DFT results

With PET-OMAD-S (machine-learned potential), we obtain for Ta2Nb4As3Sb3 [Cm] a K0 of 150 GPa.
Calculations on Nb2Al [I4/mmm] (keeping the Nb2In lattice) with GGA-PBEsol yield a K0 of 95 GPa.
With GGA-PBEsol, we obtain for NbRh3B [Pm-3m] a K0 of 259 GPa.
With PET-OMat-S (machine-learned potential), we obtain for Ta6Pd7 [R-3m] (keeping the Ta6Ni7 lattice) a K0 of 434 GPa.
With GGA-PBEsol, we obtain for CdCr2SnO6 [R3] a K0 of 185 GPa.
With PET-OMAD-S (machine-learned potential), we obtain for TaB [Fm-3m] a K0 of 242 GPa. Measurements on TaB (Cmcm) find a bulk modulus of 302 GPa (compression measurement).
With GGA-PBEsol, we obtain for CoGe2 (cobalt digermanide) [C2/m] a K0 of 141 GPa.
Calculations on Ta7Ru [Im-3m] with GGA-PBEsol yield a K0 of 220 GPa.
With PET-OMat-S (machine-learned potential), we obtain for PdNi2Cd [P4/mmm] a K0 of 142 GPa.
Calculations on TaRh2Al5 [I4/mmm] (pressure: 6 GPa) with r²SCAN yield a K0 of 189 GPa.
Calculations on Fe6Pt3PdNi2 [P4/mmm] with GGA-PBEsol yield a K0 of 220 GPa.
With PET-OMAD-S (machine-learned potential), we obtain for SrAl2 [P6/mmm] (remark: doubtful: it relaxed to a cell whose proportions differ from the given one's by over 8%) a K0 of 33 GPa.